compound; theory; ρ [g/cm3]; mean nearest-neighbor separation [angstrom]; lattice parameter along the a axis [angstrom]; cell length b [angstrom]; c-axis length [angstrom]; ∠(a, c) of the conventional cell [deg]; observed
M'-LuTaO4; GGA-PBEsol; 10.07; 1.967; 5.028; 5.332; 5.198; 96.17; "a = 5.237, b = 5.424, c = 5.058 Å (M'-type fergusonite, P2/a, ceramic, P2/a setting, powder XRD, on the paper's own axes); LuTaO4 (phase not stated): density = 9.75 g/cm³"